Computed values

r2SCAN+U+rVV10 shifted to the HSE06 gap gives ordered TiI2.5Br0.5 in Amm2 a refractive index at long wavelengths of 2.28, an electronic permittivity of 5.20, a refractive index at 589 nm of 2.53, a birefringence at long wavelengths of 0.185, a birefringence at 589 nm of 0.292 and an onset of direct absorption at 1 per μm of 2.28 eV.

r2SCAN shifted to the HSE06 gap gives barium rhenium fluoride (Ba<sub>2</sub>ReF<sub>8</sub>) in C2/m, monoclinic a refractive index at long wavelengths of 1.51, an electronic permittivity of 2.28, a refractive index at 589 nm of 1.52, a birefringence at long wavelengths of 0.035, a birefringence at 589 nm of 0.037 and a Abbe number of 74.

r2SCAN+rVV10 shifted to the HSE06 gap gives rubidium yttrium zinc selenide (RbYZnSe<sub>3</sub>) in Cmcm, orthorhombic a refractive index at long wavelengths of 2.29, an electronic permittivity of 5.26, a refractive index at 589 nm of 2.42, a birefringence at long wavelengths of 0.119, a birefringence at 589 nm of 0.151 and a Abbe number of 13.

r2SCAN+rVV10 shifted to the HSE06 gap gives F<sub>5</sub>GeHg in P-1, triclinic a refractive index at long wavelengths of 1.67, an electronic permittivity of 2.79, a refractive index at 589 nm of 1.71, a birefringence at long wavelengths of 0.211, a birefringence at 589 nm of 0.272 and a Abbe number of 20.

r2SCAN shifted to the HSE06 gap predicts that OPYZn in R-3m, rhombohedral has a refractive index at long wavelengths of 2.76, an electronic permittivity of 7.61, a refractive index at 589 nm of 2.99, a birefringence at long wavelengths of 0.024, a birefringence at 589 nm of 0.001 and an onset of direct absorption at 1 per μm of 2.70 eV.

r2SCAN shifted to the HSE06 gap gives Ac2UAs2N2 in C2/m a refractive index at long wavelengths of 3.18, an electronic permittivity of 10.1, a refractive index at 589 nm of 3.85, a birefringence at long wavelengths of 0.319, a birefringence at 589 nm of 0.899 and an onset of direct absorption at 1 per μm of 1.66 eV.

r2SCAN+rVV10 shifted to the HSE06 gap gives La<sub>3</sub>NSe<sub>3</sub> in Pnma, orthorhombic a refractive index at long wavelengths of 2.64, an electronic permittivity of 6.97, a refractive index at 589 nm of 2.89, a birefringence at long wavelengths of 0.017, a birefringence at 589 nm of 0.051 and an onset of direct absorption at 1 per μm of 2.43 eV.

r2SCAN shifted to the HSE06 gap predicts that BLi<sub>3</sub>N<sub>2</sub> in P2<sub>1</sub>/c, monoclinic has a refractive index at long wavelengths of 1.89, an electronic permittivity of 3.59, a refractive index at 589 nm of 1.94, a birefringence at long wavelengths of 0.198, a birefringence at 589 nm of 0.216 and a Abbe number of 30.

r2SCAN+U shifted to the HSE06 gap predicts that AsCoNaO<sub>4</sub> in R-3, rhombohedral has a refractive index at long wavelengths of 1.71, an electronic permittivity of 2.94, a refractive index at 589 nm of 1.74, a birefringence at long wavelengths of 0.021, a birefringence at 589 nm of 0.024 and a Abbe number of 36.

r2SCAN+U shifted to the HSE06 gap gives calcium magnesium iron oxide (CaMg<sub>14</sub>FeO<sub>16</sub>) in P4/mmm, tetragonal a refractive index at long wavelengths of 1.76, an electronic permittivity of 3.09, a refractive index at 589 nm of 1.78, a birefringence at long wavelengths of 0.013, a birefringence at 589 nm of 0.015 and a Abbe number of 50.

r2SCAN shifted to the HSE06 gap predicts that GeS in P42/mnm has a refractive index at long wavelengths of 4.46, an electronic permittivity of 19.9, a refractive index at 589 nm of 5.50, a birefringence at long wavelengths of 0.756, a birefringence at 589 nm of 1.438 and an onset of direct absorption at 1 per μm of 0.59 eV. Measurements on GeS (Pnma) find a refractive index of 3.267 (at 589 nm) and an electronic permittivity of 14.8 (along c).

r2SCAN+rVV10 shifted to the HSE06 gap gives C<sub>20</sub>H<sub>39</sub>N<sub>5</sub>O<sub>7</sub> in P1, triclinic a refractive index at long wavelengths of 1.60, an electronic permittivity of 2.57, a refractive index at 589 nm of 1.62, a birefringence at long wavelengths of 0.083, a birefringence at 589 nm of 0.091 and a Abbe number of 53.

r2SCAN+rVV10 shifted to the HSE06 gap predicts that C<sub>14</sub>H<sub>12</sub>O<sub>8</sub>S<sub>4</sub> in P-1, triclinic has a refractive index at long wavelengths of 1.91, an electronic permittivity of 3.63, a refractive index at 589 nm of 1.79, a birefringence at long wavelengths of 0.459, a birefringence at 589 nm of 0.657 and an onset of direct absorption at 1 per μm of 1.59 eV.

r2SCAN+rVV10 shifted to the HSE06 gap gives B<sub>2</sub>Br<sub>2</sub>H<sub>6</sub> in P-1, triclinic a refractive index at long wavelengths of 1.63, an electronic permittivity of 2.65, a refractive index at 589 nm of 1.65, a birefringence at long wavelengths of 0.227, a birefringence at 589 nm of 0.249 and a Abbe number of 36.

r2SCAN+rVV10 shifted to the HSE06 gap predicts that Rb2AuBr7 in I4/mmm has a refractive index at long wavelengths of 2.45, an electronic permittivity of 6.02, a refractive index at 589 nm of 3.41, a birefringence at long wavelengths of 0.259, a birefringence at 589 nm of 0.122 and an onset of direct absorption at 1 per μm of 1.96 eV.

r2SCAN+rVV10 shifted to the HSE06 gap predicts that C<sub>5</sub>H<sub>8</sub>N<sub>2</sub>O<sub>5</sub> in P-1, triclinic has a refractive index at long wavelengths of 1.62, an electronic permittivity of 2.62, a refractive index at 589 nm of 1.63, a birefringence at long wavelengths of 0.183, a birefringence at 589 nm of 0.191 and a Abbe number of 57.